NbZnLaSrO6 [P1, #1] | GGA-PBEsol | average volume per atom 12.6 Å³/atom
LiNO3 [R-3c, #167], ε_[1-100] = +0.5%, uniaxial | SevenNet-0+D3(BJ) (machine-learned potential) | average volume per atom 9.7 Å³/atom
Al6CuAg3 [P3m1, #156] | GGA-PBEsol | average volume per atom 16.8 Å³/atom
RhMgF6 [P3, #143] | GGA-PBEsol | average volume per atom 12.6 Å³/atom
zincblende HgS, (001) plane strained biaxially by +1.5% | LDA | average volume per atom 24.6 Å³/atom [experimental value: unstrained HgS (F-43m): volume 25.05 Å³/atom (diffraction)]
Co3RuNb2 [R-3m, #166] | PET-OMat-S (machine-learned potential) | average volume per atom 13.4 Å³/atom
Sc4SbS2 [Cmcm, #63], (001) plane strained biaxially by -4.5% | PET-OMAD-S (machine-learned potential) | average volume per atom 18.9 Å³/atom
ordered CrSb0.25P1.75 [P1, #1], at 5 gigapascals | MACE-MPA-0 (machine-learned potential) | average volume per atom 13.2 Å³/atom
Al2CrNb3B2 [P3m1, #156] | TPSS | average volume per atom 14.3 Å³/atom
Cu3Si [Fm-3m] | r²SCAN | average volume per atom 11.7 Å³/atom
Ag2Ca [Imma, #74], (001) plane strained biaxially by -2% | CHGNet 0.3.0 (machine-learned potential) | average volume per atom 23.3 Å³/atom [experimental value: unstrained Ag2Ca (Imma): volume 23.05 Å³/atom (diffraction)]
Al3NAs2 [P3m1] | GGA-PBEsol | average volume per atom 18.3 Å³/atom